First-principles data

orthorhombic FeS2, under 15 GPa
functional: GW (G₀W₀@LDA)
computed smallest valence-to-conduction band gap at the same k-point: 1.369 eV

zinc-blende ZnSe (F-43m), +1% biaxial strain parallel to (111)
functional: GW (G₀W₀@PBE)
computed smallest valence-to-conduction band gap at the same k-point: 2.251 eV
observed: unstrained ZnSe (F-43m): band gap = 2.7 eV (bulk)

cubic double perovskite Ba2MgWO6
functional: HSE06@PBE
computed smallest valence-to-conduction band gap at the same k-point: 4.770 eV

zinc-blende BP, uniaxial strain ε = +1.5% along [111]
functional: GGA-PBE
computed smallest valence-to-conduction band gap at the same k-point: 3.170 eV
observed: BP (F-43m): smallest direct gap = 4.25 eV (film, photo- and electroreflectance)

cassiterite (SnO2)
functional: GW (G₀W₀@PBE)
computed smallest valence-to-conduction band gap at the same k-point: 2.182 eV
observed: band gap = 3.5 eV (rutile)

LiMgAs (F-43m)
functional: GW (G₀W₀@PBEsol)
computed smallest valence-to-conduction band gap at the same k-point: 2.606 eV

β-cristobalite SiO2 (I-42d), +1% biaxial strain parallel to (001)
functional: HSE06@PBE
computed smallest valence-to-conduction band gap at the same k-point: 7.572 eV
observed: unstrained SiO2 (P42/mnm): optical gap = 8.75 eV (single crystal, 290 K, optical absorption threshold)

MgZn2SSe2 (I-4m2)
functional: GGA-PBEsol
computed smallest valence-to-conduction band gap at the same k-point: 1.828 eV

Mg2Si (Fm-3m), uniaxial strain ε = -1.5% along [001]
functional: HSE
remark: doubtful: the step to a band edge, which was taken from another method's bands, may not hold here
computed smallest valence-to-conduction band gap at the same k-point: 2.609 eV
observed: unstrained Mg2Si (Fm-3m): smallest direct gap = 2.17 eV

rutile GeO2 (P42/mnm), +3% biaxial strain in the (100) plane
functional: LDA
computed smallest valence-to-conduction band gap at the same k-point: 1.062 eV
observed: unstrained GeO2 (rutile, P42/mnm): band gap = 4.6 eV

Tl3TaSe4 (I-43m)
functional: HSE06@PBE
computed smallest valence-to-conduction band gap at the same k-point: 2.893 eV

fluorite-type SrBr2
functional: GW (G₀W₀@LDA)
computed smallest valence-to-conduction band gap at the same k-point: 6.604 eV